First-principles data

crystal  symmetry  system  theory  result  measured
WYN2  P-1, No. 2  temperature: 300  r2SCAN  lattice thermal conductivity along c at 300 K by the Boltzmann equation in r2SCAN 12.01 W/(m K)  -
Ga5La3O12  Ia-3d, No. 230  -  Meep, on r2SCAN with the gap of HSE06  wire-grid extinction ratio at 193 nm 7.7 dB; wire-grid transmittance at 193 nm 60 %  -
PdAu  I41/amd  -  r2SCAN  density 15.57 g/cm³; energy above competing phases -11 meV/atom; cohesive energy 3.87 eV/atom; states at Fermi level 0.34 per eV per atom  -
chalcopyrite NaPN2  I-42d  -  PBEsol, with HSE06's band energies  weighted electron mobility, the mobility times the density-of-states mass to the power 3/2 38 cm²/(V s); weighted hole mobility, the mobility times the density-of-states mass to the power 3/2 110 cm²/(V s); hole mobility in the basal plane, where the crystal is tetragonal, trigonal or hexagonal 6 cm²/(V s); electron mobility along c, where the crystal is tetragonal, trigonal or hexagonal 46 cm²/(V s); ambipolar mobility 10.5 cm²/(V s)  -
Sn2TiO6  P42/mnm, No. 136  -  an optimally tuned hybrid with spin-orbit coupling  calculated band gap 4.01 eV  -
HfTi2Ge  Cmcm  -  r2SCAN  density 8.16 g/cm³; energy above competing phases -1 meV/atom; cohesive energy 5.48 eV/atom; states at Fermi level 0.69 per eV per atom  -
Ti3Sc5N8  R-3m, No. 166  element: Ti  r2SCAN, harmonic  root-mean-square displacement of Ti along one axis at 298 K by r2SCAN 0.059 Å  -
Ga2Yb  P63/mmc, No. 194  -  r2SCAN  volume 20.1 Å³/atom  volume 20.60 Å³/atom (293 K, diffraction)
InYBa2Te5  Cmc21, No. 36  gap: HSE06, wavelength: 750, thickness: 500  an independent-particle absorption spectrum (r2SCAN, shifted to HSE06's gap)  calculated height of the onset of absorption above the band gap 0.10 eV; refractive index at 750 nm 2.96; birefringence at 750 nm 0.224  -
(0001) Hf3NaN4 surface  P63/mmc, No. 194  -  PBEsol  surface energy 0.94 J/m2  -
SrTe2  I4/mcm  -  HSE06  calculated band gap 0.89 eV  -
In2MoO6  P42/mnm  (100) surface  r2SCAN+rVV10  surface energy 1.10 J/m2  -